Task: estimate the r²SCAN result for V8Ru [I4/mmm].
Answer: length of lattice vector a 8.952 angstrom and cell parameter along the c axis 2.964 angstrom

Q: What does r²SCAN give for a Ti dopant on a Ge site (Ti<sub>Ge</sub>) in stannite Cu<sub>2</sub>ZnGeSe<sub>4</sub> [I-42m] (substitution level 1/4)?
A: The length of lattice vector a is 5.593 angstrom, the cell parameter along the c axis is 11.16 angstrom, the ⟨d<sub>NN</sub>⟩ (dopant site, 4-fold coordination) is 2.419 angstrom and the volumetric strain based on volume per atom is 0.228 %.

Q: What does r²SCAN give for a Nb dopant on a Ti site (Nb<sub>Ti</sub>) in Ti<sub>2</sub>IrRhNi<sub>2</sub>Al<sub>2</sub> [P-4m2] (substitution level 1/8)?
A: The length of lattice vector a is 4.251 angstrom, the cell parameter along the c axis is 5.996 angstrom, the ⟨d<sub>NN</sub>⟩ (dopant site, 8-fold coordination) is 2.628 angstrom and the volumetric strain based on volume per atom is 0.807 %.

Task: estimate the HSE06 result for lithium barium gallium sulfide (LiBa<sub>2</sub>GaS<sub>4</sub>) [P2<sub>1</sub>/m].
Answer: length of lattice vector a 7.233 angstrom, b-axis lattice constant 7.008 angstrom and cell parameter along the c axis 8.245 angstrom

Experimentally, BaLa2ZnS5 (I4/mcm) has a = 7.982, c = 13.671 Å (diffraction).
Q: What does r²SCAN give for barium lanthanum zinc sulfide (BaLa<sub>2</sub>ZnS<sub>5</sub>) [I4/mcm]?
A: The length of lattice vector a is 8.008 angstrom and the cell parameter along the c axis is 13.68 angstrom.

Task: estimate the r²SCAN result for AuAgCu<sub>2</sub> intermetallic [P4/mmm].
Answer: length of lattice vector a 4.003 angstrom and cell parameter along the c axis 3.613 angstrom

Q: What does r²SCAN give for a Sn dopant on a Co site (Sn<sub>Co</sub>) in cobalt carbide (Co<sub>2</sub>C) [Pnnm] (substitution level 1/16)?
A: The length of lattice vector a is 4.139 angstrom, the b-axis lattice constant is 4.513 angstrom, the cell parameter along the c axis is 2.960 angstrom, the ⟨d<sub>NN</sub>⟩ (dopant site, 3-fold coordination) is 2.446 angstrom and the volumetric strain based on volume per atom is 3.680 %.

Q: What does r²SCAN give for an Ag dopant on an In site (Ag<sub>In</sub>) (site 2 of 3) in Cu<sub>2</sub>In<sub>3</sub>Ga intermetallic [P-4m2] (substitution level 1/12)?
A: The length of lattice vector a is 4.341 angstrom, the cell parameter along the c axis is 6.162 angstrom, the ⟨d<sub>NN</sub>⟩ (dopant site, 4-fold coordination) is 2.729 angstrom and the volumetric strain based on volume per atom is -1.304 %.

Q: What does r2SCAN+D3(BJ) give for an As dopant on a S site (As<sub>S</sub>) (next to 3 W) in W<sub>3</sub>VS<sub>6</sub>Se<sub>2</sub> [Imm2] (substitution level 1/12)?
A: The length of lattice vector a is 3.217 angstrom, the b-axis lattice constant is 24.70 angstrom, the cell parameter along the c axis is 5.562 angstrom, the ⟨d<sub>NN</sub>⟩ (dopant site, 3-fold coordination) is 2.531 angstrom and the volumetric strain based on volume per atom is 0.310 %.

Task: estimate the HSE06+D3 result for SrCaI4 [P2/m].
Answer: length of lattice vector a 7.148 angstrom, b-axis lattice constant 4.648 angstrom, cell parameter along the c axis 8.082 angstrom, crystallographic density D<sub>x</sub> 3.929 g/cm3, mean nearest-neighbour distance 3.178 angstrom and lattice angle β of the conventional cell 90.16 °

Task: estimate the PBEsol result for Sr substituting for Ti in ilmenite NiTiO3 [R-3] (1 in 8) (remark: not the ground state).
Answer: length of lattice vector a 5.068 angstrom, cell parameter along the c axis 13.47 angstrom, ⟨d<sub>NN</sub>⟩ (dopant site, 6-fold coordination) 2.440 angstrom and volumetric strain based on volume per atom 1.982 %

Experimentally, CsLi2H3O3 (P21/m) has a = 6.519, b = 5.271, c = 6.401 Å (on the paper's own axes).
Q: What does HSE06 give for CsLi<sub>2</sub>H<sub>3</sub>O<sub>3</sub> [P2<sub>1</sub>/m]?
A: The length of lattice vector a is 6.527 angstrom, the b-axis lattice constant is 5.274 angstrom, the cell parameter along the c axis is 6.433 angstrom and the lattice angle β of the conventional cell is 107.6 °.